First-principles data

Q: What does DFT-r2SCAN give for Na3SbO4 (P4_122)?
A: The average volume per atom is 12.1 Å³ per atom.
When Na3SbO4 (P2/c) is measured, the volume is 12.21 Å³/atom (diffraction).

Task: estimate the DFT-r2SCAN result for Y2PdGe (Amm2).
Answer: average volume per atom 22.9 Å³ per atom

Task: estimate the r2SCAN+D3(BJ) result for SnTeS4 (Pmn2_1).
Answer: average volume per atom 23.9 Å³ per atom

Q: What does r2SCAN+D3(BJ) give for Cs2LiAgCl4 (P4mm)?
A: The average volume per atom is 29.4 Å³ per atom.

Q: What does DFT-PBEsol give for Ti2GaN (P63/mmc)?
A: The average volume per atom is 12.7 Å³ per atom.

Q: What does DFT-PBEsol give for Cu6AuSn (P-6m2)?
A: The average volume per atom is 13.3 Å³ per atom.

Q: What does DFT (LDA) give for BiSb3Te6 (Pm)?
A: The average volume per atom is 32.2 Å³ per atom.

Q: What does SOGGA11 give for Mn2PtCu (F222) (remark: not the ground state)?
A: The average volume per atom is 14.5 Å³ per atom.

Q: What does DFT-HSE06 give for BeZnCuGaS4 (I-4)?
A: The average volume per atom is 17.9 Å³ per atom.

Task: estimate the DFT-HSE06 result for CdBe2S3 (Cc).
Answer: average volume per atom 17.3 Å³ per atom

Q: What does PET-OMAD-S (machine-learned potential) give for Ru4Sb3AsS4 (P1)?
A: The average volume per atom is 17.6 Å³ per atom.

Q: What does DFT-PBEsol give for Y6P5Bi (C2/m)?
A: The average volume per atom is 23.3 Å³ per atom.

Task: estimate the r2SCAN+SOC result for Nb2WSi2 (P4/mbm).
Answer: average volume per atom 15.3 Å³ per atom

Task: estimate the PET-OMat-S (machine-learned potential) result for W3Mo (I4/mmm).
Answer: average volume per atom 16.1 Å³ per atom

Task: estimate the DFT-HSE06 result for KNaPH (P3m1).
Answer: average volume per atom 23.2 Å³ per atom

Task: estimate the PET-OMAD-S (machine-learned potential) result for Ag2HgGeSe2Te2 (C2).
Answer: average volume per atom 28.5 Å³ per atom

Q: What does MS-PBEl give for LiI (Fm-3m)?
A: The average volume per atom is 27.9 Å³ per atom.
When LiI (Fm-3m) is measured, the volume is 27.00 Å³/atom (diffraction).

Task: estimate the DFT-PBEsol result for PbO2 (C2/m).
Answer: average volume per atom 14.8 Å³ per atom
Measurements on PbO2 (P42/mnm) find a volume of 13.88 Å³/atom (diffraction).

Q: What does r2SCAN+rVV10 give for TaRhNi2 (P4/mmm)?
A: The average volume per atom is 12.7 Å³ per atom.

Q: What does DFT-HSE06 give for Sc6CuTeSe (P-6)?
A: The average volume per atom is 21.0 Å³ per atom.

Task: estimate the DFT-r2SCAN result for ScAl4As3Se3 (Pmm2).
Answer: average volume per atom 25.4 Å³ per atom

Task: estimate the DFT-PBEsol result for Pd5Ni7 (C2/m).
Answer: average volume per atom 12.3 Å³ per atom

Task: estimate the HISS result for Mg8Hf3ZrPb4 (I4/mmm).
Answer: average volume per atom 21.6 Å³ per atom

Q: What does DFT-PBEsol give for Y5P4Sb (R-3m)?
A: The average volume per atom is 23.2 Å³ per atom.